DFT results

Compound & Symmetry & Functional & Remark & Top optical phonon [cm⁻¹] & measured \\
\hline
trigonal TlAs3O8 & P-3, No. 147 & HSE06 & without LO-TO splitting & 983 & - \\
triclinic CrTi2O5 & P-1, No. 2 & r2SCAN+U & without LO-TO splitting & 753 & - \\
gamma-Fe2SiO4 & Fd-3m & r2SCAN+U & without LO-TO splitting & 836 & Fe2SiO4 (Pnma): highest zone-centre phonon 947 cm⁻¹ (293 K, polarized Raman spectroscopy) \\
monoclinic Ti2Si2O7 & C2/m, No. 12 & HSE06 & without LO-TO splitting & 1184 & - \\
monoclinic CsSbS2 & P21/c, No. 14 & r2SCAN+rVV10 & without LO-TO splitting & 373 & - \\
trigonal K3V3O8 & P-3m1, No. 164 & r²SCAN & without LO-TO splitting & 965 & - \\
MgZrO3 & R-3 & HSE06 & without LO-TO splitting & 668 & - \\
wulfenite (PbMoO4) & I41/a & r2SCANh & without LO-TO splitting & 906 & highest zone-centre phonon 866 cm⁻¹ (powder, Raman) \\
delafossite LuAgO2 & R-3m & r2SCANh & without LO-TO splitting & 630 & - \\
tetragonal CdSiN2 & I-42d, No. 122 & r²SCAN & without LO-TO splitting & 921 & - \\
(CH8N5)(C4N5) & P21 & r²SCAN & without LO-TO splitting & 3646 & - \\
orthorhombic ordered Mg0.75Zn0.25Se & Pmn21, No. 31 & r2SCANh & without LO-TO splitting & 308 & - \\
rhombohedral ZnHfO3 & R-3, No. 148 & PBE0 & without LO-TO splitting & 674 & - \\
tetragonal MgGa2O4 & P4122, No. 91 & r²SCAN & without LO-TO splitting & 736 & MgGa2O4 (alloy, Fd-3m): highest zone-centre phonon 744 cm⁻¹ (Raman) \\
orthorhombic Al3BN4 & Pmn21, No. 31 & r²SCAN & without LO-TO splitting & 902 & - \\
tetragonal Bi2CdO4 & I41/amd, No. 141 & HSE06 & without LO-TO splitting & 672 & - \\
cubic Y2HgO4 & Fd-3m, No. 227 & r2SCANh & without LO-TO splitting & 560 & - \\
BaGe7N10 & Pc & r²SCAN & without LO-TO splitting & 981 & - \\
orthorhombic Bi2SiO5 & Cmc21, No. 36 & r2SCAN+rVV10 & without LO-TO splitting & 1042 & - \\
beta-Li3PO4 & - & r²SCAN & without LO-TO splitting & 1058 & highest zone-centre phonon 1093 cm⁻¹ (powder, infrared absorption) \\
monoclinic ordered Mg0.25Zn0.75O & Cm, No. 8 & r²SCAN & without LO-TO splitting & 550 & - \\
monoclinic Hg2WO4 & C2/c, No. 15 & r2SCANh & without LO-TO splitting & 929 & - \\
orthorhombic CaZrO3 & Pnma, No. 62 & PBE0 & without LO-TO splitting & 783 & - \\
Sr2SiS4 & P21 & r2SCANh & without LO-TO splitting & 550 & - \\